DFT results

Formula & Symmetry & Case & Theory & Remark & Result & observed \\
\hline
Pd2AlCu & P4/mmm & 1 + 1 superlattice & rev-vdW-DF2 & - & average volume per atom 13.7 A^3/atom & - \\
tetragonal HfV3 & P4/nmm, tetragonal & - & r²SCAN+D3(BJ) & - & computed energy band gap 0.00 eV & - \\
YScC3N6 & Cm & 1 + 1 superlattice & PBEsol & - & threshold energy for strong absorption (10 per micrometer) 3.114 eV; reflectivity at 589 nm 21.08 %; refractive index at 589 nm 2.698; extinction coefficient at 589 nm 0.011; refractive index at 193 nm 2.021; extinction coefficient at 193 nm 1.409 & - \\
monoclinic Ca2AgO3 & C2/m, monoclinic & - & r²SCAN & - & lattice parameter a 10.38 Å; lattice constant b 4.647 Å; c 3.449 Å; calculated density 4.818 g/cm3; mean nearest-neighbor separation 2.227 Å; angle between the a and c axes of the conventional cell 102.2 deg & - \\
cubic calcium metagermanate perovskite & - & - & MACE-MPA-0 (machine-learned potential) & - & average volume per atom 10.9 A^3/atom & CaGeO3 (Pnma): volume = 10.32 Å³/atom (diffraction) \\
rutile-type copper difluoride & P4_2/mnm, tetragonal & - & LDA & doubtful: it includes the strain energy of another functional's geometry & formation energy -1.58 eV per atom & CuF2 (P21/c): formation enthalpy = -126.9 kcal/mol (298 K) \\
α-AgGaO2 & R-3m & - & HSE06 & - & formation energy -1.28 eV per atom & - \\
monoclinic Sn3Pb3S2Te4 & Pm, monoclinic & - & PET-OMat-S (machine-learned potential) & - & average volume per atom 31.9 A^3/atom & - \\
trigonal Hf6CN & P312, trigonal & - & PBEsol & - & average volume per atom 17.3 A^3/atom & - \\
Sc2Te3 & I41md & - & HSE06 & - & calculated density 3.629 g/cm3; mean nearest-neighbor separation 2.766 Å; lattice parameter a 8.197 Å; c 12.88 Å; mean bond length at the Sc site for 4-fold coordination 2.802 Å & Sc2Te3 (Sc2Te3 type, rhombohedral, R-3m): density = 5.26 g/cm³ (298 K) \\
monoclinic Rb2K2AgAuP2 & C2, monoclinic & (1+1) SL & PBEsol+D3(BJ) & doubtful: it includes the strain energy of another functional's geometry & formation energy -0.38 eV per atom & - \\
Ti6SnPb & P-3 & 3 + 3 superlattice & HSE06 & - & average volume per atom 18.0 A^3/atom & - \\
cubic ordered Ta0.5Nb0.5Co2 & F-43m, cubic & (1+1) SL & SevenNet-0 (machine-learned potential) & - & average volume per atom 12.8 A^3/atom & - \\
tetragonal ordered Fe3Si0.5Ge0.5 & P-4m2, tetragonal & (2+2) SL & LDA & - & net magnetic moment μ 1.42 μB/atom & - \\
cubic TiGaRuIr & F-43m, cubic & (1+1) SL & TPSS & - & computed energy band gap 0.00 eV & - \\
Sc4CoZnAl2 & R-3m & - & r²SCAN & doubtful: it includes the strain energy of another functional's geometry & formation energy -0.44 eV per atom & - \\